Simulation summary

* ordered LuGa0.5Al0.5O3 in R3, no. 146: DFT (PBE) calculated energy gap 3.49 eV
* wurtzite AlP in P63mc, (11-20) surface, 11.6 Å film: DFT (PBEsol) calculated energy gap 1.73 eV [experimental value: bulk AlP (sphalerite, F-43m): band gap 2.5 eV (298 K)]
* Cs2PtC2 in P-3m1, no. 164: DFT (PBEsol) calculated energy gap 1.23 eV
* yttrium oxide (0001) surface in R-3c, no. 167, 7.6 Å slab: DFT (LDA) calculated energy gap 3.10 eV [experimental value: bulk Y2O3 (Ia-3): band gap 5.6 eV (approximate value)]
* CuPt-ordered In2SbAs in R3m, (11-20) surface, 4.5 Å film: RPBE calculated energy gap 1.43 eV [experimental value: InAs0.50Sb0.50 (alloy, zinc blende, F-43m): band gap 0.11 eV (film, 5 K, magneto-infrared transmission)]
* ordered ZnTe0.25S0.25Se0.5 in Cm, no. 8: DFT (PBE) calculated energy gap 0.76 eV
* carbon in R-3, no. 148: HSE06@PBE calculated energy gap 4.67 eV [experimental value: C (diamond, Fd-3m): band gap 5.4 eV (0 K)]
* SrS, (110) film, about 8 Å thick, with Ca for the outermost Sr: optB88-vdW calculated energy gap 2.28 eV
* ordered Ga0.25Al0.75P0.25As0.75 (010) surface in Cm, no. 8, 8.0 Å slab: WC calculated energy gap 1.08 eV
* Bi2Te2S in R3m, no. 160, two-dimensional crystal, 2-layer-thick film: PBE+D3(BJ) calculated energy gap 0.54 eV [experimental value: bulk Bi2Te2S (R-3m): band gap 0.22 eV (polycrystal, from the Seebeck coefficient against temperature)]
* Ge2Sb2S5 in Cm, no. 8: HSE06@PBE calculated energy gap 0.45 eV
* cadmium iodide in R-3m, no. 166: r2SCAN+rVV10 calculated energy gap 2.66 eV [experimental value: CdI2 (hexagonal): band gap 3.47 eV]
* tantalum pentoxide in Cmmm, no. 65: HSE06@PBE calculated energy gap 3.98 eV [experimental value: Ta2O5 (phase not stated): band gap 4.0 eV (n-type)]
* ordered SnTe0.5Se0.5, two-dimensional crystal: HSE06@PBE calculated energy gap 0.63 eV
* PbSnS2 (10-10) surface in R-3m, no. 166, 7.1 Å slab: HSE06@PBE calculated energy gap 1.24 eV [experimental value: bulk PbSnS2 (Pnma): optical gap 1.05 eV]
* In3GaTe2Se2 in Cm, sheet, 2 layers: DFT (LDA) calculated energy gap 0.78 eV
* Rh2O3(II)-type alumina (100) surface, 3.5 Å slab: hybrid DFT (HSE06) calculated energy gap 4.62 eV [experimental value: bulk Al2O3 (α (sapphire), R-3c): band gap 8.8 eV]
* Hf3CoNiSi3 in Cmc2_1, no. 36: DFT (PBEsol) calculated energy gap 0.00 eV
* aluminum monoxycarbide in Ima2, no. 46: PBEsol+D3(BJ) calculated energy gap 0.00 eV
* ordered LiTa0.5Nb0.5O3 in R3, no. 146: DFT (PBEsol) calculated energy gap 3.48 eV
* 1T-SnSe2 in P-3m1, sheet, 1 layer: hybrid DFT (HSE06) calculated energy gap 1.42 eV [experimental value: bulk SnSe2 (P-3m1): band gap 1.0 eV]
* W3S4Se2 in Cm, no. 8, two-dimensional crystal, 4-layer-thick film: HSE06+D3(BJ) calculated energy gap 0.85 eV
* ordered Sc0.5In0.5N in R-3m, no. 166: hybrid DFT (HSE06) calculated energy gap 3.12 eV
* La3AgGeS7 in P6_3, no. 173: HSE06@PBE calculated energy gap 3.09 eV [experimental value: band gap 2.5 eV (hexagonal)]